DFT results

| compound | space group | case | functional | remark | result | expt. |
|---|---|---|---|---|---|---|
| Sb4S4I3Cl | Cm | keeping the Sb4Se4I3Cl lattice | r²SCAN+D3(BJ) | - | theoretical smallest direct gap 1.335 eV | - |
| RhPdCaP2 | I-4m2 | - | DFT-PBEsol | - | ρ_0λ within the basal plane 29.29 10⁻¹⁶ Ω m²; ρλ product along [001] 10.32 10⁻¹⁶ Ω m²; VRH Poisson's ratio 0.344; v_L (polycrystal) 5.587 km/s; polycrystalline shear wave velocity 2.721 km/s; Debye temperature from elastic constants 363.5 K | - |
| Mg2SnTl2Te4 | C2/m | - | Hartree-Fock | - | theoretical smallest direct gap 5.956 eV | - |
| ScSbO4 | Cmmm | - | WC | - | theoretical smallest direct gap 1.656 eV | - |
| In2C3N6 | C2/m | uniaxial strain ε = +3% along [100] | DFT-HSE06 | - | lowest ω_opt(Γ) (< 0 if imaginary) -68.06 1/cm | - |
| FeAu7 | Fm-3m | - | DFT-PBEsol | not the ground state | V/N 16.6 A^3/atom | - |
| Ni2AgMo | Pmm2 | - | DFT-r2SCAN | - | V/N 13.2 A^3/atom | - |
| WTa2V3C3 | P3m1 | - | DFT-PBEsol | - | intrinsic resistivity at 300 K 22.7 micro-ohm cm | - |
| Sb2S2Te | R-3m | -1.5% (0001) biaxial strain | HSE06+D3(BJ) | - | theoretical E_gap 1.30 eV | - |
| Ag2TiSTe2 | Cmc21 | - | PET-MAD-S 1.6 (machine-learned potential) | doubtful: the cells may differ in a second way, such as a distortion that only some of them made, so their differences needn't come from the stated change | E_form -0.57 eV per atom | - |
| PdIrHf2 | Fm-3m | keeping the Hf2MnPd lattice | PET-OMat-S (machine-learned potential) | without LO-TO splitting | highest phonon wavenumber at q = 0 (without LO–TO splitting) 149 1/cm | - |
| ScZrNi2 | Fm-3m | - | DFT (LDA) | - | V/N 15.1 A^3/atom | - |
| Ca4SbAs | P4/mmm | - | DFT-HSE06 | - | lowest ω_opt(Γ) (< 0 if imaginary) 98.42 1/cm | - |
| YRhC2 | Amm2 | +2% uniaxial strain along [010] | DFT-r2SCAN | - | V/N 13.4 A^3/atom | - |
| WMoO4 | R3m | - | evGW0@r²SCAN | - | theoretical E_gap 1.07 eV | - |
| FeCa2O3 | Immm | keeping the Sr2FeO3 lattice | optB86b-vdW | - | net magnetic moment μ 0.43 μ_B/atom | - |
| KGeSb | P63mc | - | DFT-HSE06 | - | theoretical smallest direct gap 0.788 eV; directionally averaged hole effective mass (harmonic mean) 0.292 m_0 | - |
| Al2CuRh2 | P3m1 | - | DFT-r2SCAN | - | E_form -0.55 eV per atom | - |
| trigonal Se | P3121 | - | PET-OMat-S+D3(BJ) (machine-learned potential) | - | orientation-averaged phonon thermal conductivity at 300 K 2.799 W/m-K; lattice thermal conductivity perpendicular to the c axis at 300 K 1.748 W/m-K; κ_L,c(300 K) 4.900 W/m-K; lattice thermal conductivity (κ_xx + κ_yy + κ_zz)/3 at 300 K with one isotope per element 2.851 W/m-K | thermal conductivity = 2 W/(m K) (hexagonal, 300 K), thermal conductivity = 1.31 W/(m K) (gray, in the basal plane, 300 K), thermal conductivity = 4.5 W/(m K) (along c, 300 K) |
| In3AlGeO8 | Cm | - | optPBE-vdW | - | electron band mass 0.25 m_0 | - |
| Ca4AsSbO | I4mm | under biaxial strain of +1.6% in the (100) plane, other dimensions fixed | DFT-HSE06 | - | theoretical E_gap 1.81 eV | - |
| BeSr2As2 | Cmc21 | keeping the Sr2BeP2 lattice | DFT-HSE06 | - | density of states within about 0.2 eV of the Fermi energy 0.034 states/eV per atom | - |
| GaCoMn2 | F-43m | under biaxial strain of +3.6% in the (001) plane, other dimensions fixed | DFT-r2SCAN | - | density of states within about 0.2 eV of the Fermi energy 0.625 states/eV per atom; average Fermi velocity 3.409 10⁵ m/s; spin polarization near E_F -29.81 %; maximum spin magnetic moment on a single atom 3.760 μ_B; strain-induced change in total energy 30.62 meV per atom; average in-plane normal stress (+ tensile, − compressive) 9.122 GPa | - |
| perovskite TaKO3 | - | - | r²SCAN+D3(BJ)-ATM | - | theoretical smallest direct gap 3.275 eV | smallest direct gap = 4.35 eV (single crystal, spectroscopic ellipsometry) |
| Zn2SiGeSe6 | R3 | uniaxial strain ε = +1.5% along [0001] | DFT (LDA) | - | theoretical smallest direct gap 0.349 eV | - |
| Zn2CaSi2 | I4/mmm | - | DFT-r2SCAN | - | lowest ω_opt(Γ) (< 0 if imaginary) -27.18 1/cm | - |
| Al2InScO6 | P-3m1 | pressurized to 4 GPa | LAK | - | theoretical smallest direct gap 4.311 eV | - |
| Ge3Si2C3 | Fmm2 | - | MACE-MPA-0 (machine-learned potential) | without LO-TO splitting | highest phonon wavenumber at q = 0 (without LO–TO splitting) 595 1/cm | - |
| Zn2Mg2S3O | Cm | - | DFT-r2SCAN | - | mass density 3.302 g cm⁻³; mean nearest-neighbor separation 2.155 Å; unit-cell edge length a 12.60 Å; cell length b 3.758 Å; unit-cell parameter c 6.357 Å; β (conventional cell) 102.9 ° | - |
| ZnRh2Ba | R-3m | - | DFT-PBEsol | - | lowest ω_opt(Γ) (< 0 if imaginary) 42.99 1/cm | - |
| NbTiSi4C6 | Pmm2 | - | r²SCAN-L | - | V/N 11.4 A^3/atom | - |
| AgMoHf2 | Fm-3m | - | DFT-r2SCAN | without LO-TO splitting | highest phonon wavenumber at q = 0 (without LO–TO splitting) 175 1/cm | - |